{"formula": "AlScN₂", "sg": "#156", "case": "with the lattice vectors of ScGaN₂", "xc": "hybrid DFT (HSE06)", "computed E_gap [eV]": 4.3}
{"formula": "CoTiVSi₂", "sg": "#119", "xc": "PET-OMat-S (machine-learned potential)", "E_f [eV atom⁻¹]": -0.2}
{"formula": "Pb₄SSe₃", "sg": "#123", "case": "-4.5% [001] uniaxial strain", "xc": "GFN1-xTB (tight binding)", "atomic volume [Å3/atom]": 24}
{"formula": "zinc-blende GaP", "xc": "DFT (PBE)", "atomic volume [Å3/atom]": 21, "lab value": "volume = 20.24 Å³/atom (diffraction)"}
{"formula": "AlIn₇P₆Sb₂", "sg": "#6", "xc": "PBEsol+D3", "remark": "doubtful: it includes the strain energy of another functional's geometry", "E_f [eV atom⁻¹]": -0.2}
{"formula": "Ti₂ZrN₃", "sg": "#164", "case": "P3̄m1 ordering, 17% unlike pairs", "xc": "PET-OMat-S (machine-learned potential)", "relative energy taking the P3̄m1 atomic ordering with 33% unlike-species pairs as zero [meV/atom]": -1.153}
{"formula": "Sn₂NiCu₂Ag₃", "sg": "#38", "xc": "DFT (PBE)", "electronic density of states near the Fermi level (within about 0.2 eV) [states/eV per atom]": 0.411}
{"formula": "In₆PAs₅", "sg": "#156", "xc": "PET-OMAD-S (machine-learned potential)", "compression modulus [GPa]": 55}
{"formula": "cubic TiPbO₃", "xc": "PW91", "atomic volume [Å3/atom]": 12, "lab value": "TiPbO3 (P4mm): volume = 12.67 Å³/atom (158 K, diffraction)"}
{"formula": "PbMg", "sg": "#187", "xc": "LDA+SOC", "electronic density of states near the Fermi level (within about 0.2 eV) [states/eV per atom]": 0.465}
{"formula": "beta-ZrNI", "case": "under biaxial strain of -1.5% in the (0001) plane", "xc": "rev-vdW-DF2", "computed E_gap [eV]": 0.6}
{"formula": "Ga2AlB3Sb6", "sg": "P3m1", "xc": "PBE+D3(BJ)", "calculated density [g/cc]": 6.259, "avg. NN distance r_NN [Å]": 2.366, "lattice constant a [Å]": 3.728, "c [Å]": 20.49, "mean first-shell distance at the Sb site [Å]": 2.633}
{"formula": "HfSiZr₂O₈", "sg": "#121", "case": "with the lattice vectors of HfTiZr₂O₈", "xc": "DFT (PBEsol)", "avg. NN distance r_NN [Å]": 1.902, "mean bond length between the Si site and its 4 nearest neighbours [Å]": 1.689}
{"formula": "NbHf₂N₃", "sg": "#164", "xc": "DFT (PBE)", "electronic density of states near the Fermi level (within about 0.2 eV) [states/eV per atom]": 0.315}
{"formula": "m-HfO₂", "case": "+1.5% [100] uniaxial strain", "xc": "HSE06@PBE", "computed E_gap [eV]": 5.7, "lab value": "unstrained HfO2 (monoclinic, P21/c): band gap = 5.7 eV"}
{"formula": "Ge₇Si₅", "sg": "#8", "case": "under biaxial strain of -1.2% in the (001) plane", "xc": "DFT (PBEsol)", "strain energy [meV/atom]": 3.286, "average in-plane stress (tensile positive) [GPa]": -2.036}
{"formula": "ReHfS₂Se₂", "sg": "#187", "case": "under biaxial strain of +2.4% in the (0001) plane", "xc": "PBE+D3(BJ)", "atomic volume [Å3/atom]": 21}
{"formula": "Ga3Al3N3As2P", "sg": "P31m", "xc": "PET-OMat-S (machine-learned potential)", "atomic volume [Å3/atom]": 17}
{"formula": "Bi₂SnS₂Te₂", "sg": "#119", "xc": "DFT (PBE)", "calculated density [g/cc]": 6.656, "avg. NN distance r_NN [Å]": 2.939, "lattice constant a [Å]": 6.136, "c [Å]": 11.34, "mean bond length between the Bi site and its 6 nearest neighbours [Å]": 3.050}
{"formula": "Al₂InAs₃", "sg": "#21", "case": "uniaxial [010] strain of +1.6%, laterally clamped", "xc": "DFT (PBEsol)", "strain energy [meV/atom]": 1.773, "σ (uniaxial, tension positive) [GPa]": 1.548}
{"formula": "SnHfO₄", "sg": "#216", "xc": "GW (G0W0 from PBE)", "computed minimum direct band gap [eV]": 6.158}
{"formula": "SnSiGe2O8", "sg": "P-1", "xc": "rigid-ion Morse (force field)", "atomic volume [Å3/atom]": 10}
{"formula": "VTiO₃", "sg": "#148", "case": "under biaxial strain of +1% in the (112̄0) plane", "xc": "DFT (PBE)", "atomic volume [Å3/atom]": 10}
{"formula": "Al₄Cu₃NiTi₄", "sg": "#6", "case": "under biaxial strain of +0.75% in the (001) plane", "xc": "PET-OMat-S (machine-learned potential)", "atomic volume [Å3/atom]": 15}
{"formula": "Sn₂Ge₂SeTe₃", "sg": "#8", "case": "+0.8% [001] uniaxial strain", "xc": "DFT (PBE)", "longest center-to-vertex distance in the Te coordination polyhedron [Å]": 3.396, "mean lateral strain ε_lat [%]": -0.319}
{"formula": "NaReO4", "sg": "I41/a", "case": "+3.6% biaxial strain in the (001) plane", "xc": "DFT (PBEsol)", "ε_s": 9}
{"formula": "C49 HfSi₂", "sg": "#63", "xc": "DFT (r2SCAN)", "electronic density of states near the Fermi level (within about 0.2 eV) [states/eV per atom]": 0.233}
{"formula": "NbTaLi₂O₆", "sg": "#83", "xc": "DFT (PBEsol)", "computed E_gap [eV]": 2.0}
{"formula": "GeZr₂TiO₈", "sg": "#21", "xc": "DFT (PBE)", "computed minimum direct band gap [eV]": 3.021}
{"formula": "PbSn₂Si", "sg": "#25", "case": "with the lattice vectors of Sn₂GeSi", "xc": "optB88-vdW", "remark": "doubtful", "electronic density of states near the Fermi level (within about 0.2 eV) [states/eV per atom]": 0.041}
{"formula": "InHF₂", "sg": "#123", "case": "under biaxial strain of -2.4% in the (001) plane", "xc": "DFT (PBEsol)", "direction-averaged hole mass m_h (harmonic mean) [m0]": 0.555, "strain energy [meV/atom]": 15.86, "average in-plane stress (tensile positive) [GPa]": -6.811}
{"formula": "Cd₂SeTe", "sg": "#156", "xc": "DFT (PBEsol)", "calculated density [g/cc]": 5.734, "avg. NN distance r_NN [Å]": 2.683, "lattice constant a [Å]": 4.450, "c [Å]": 7.284, "mean bond length between the Cd site and its 4 nearest neighbours [Å]": 2.730}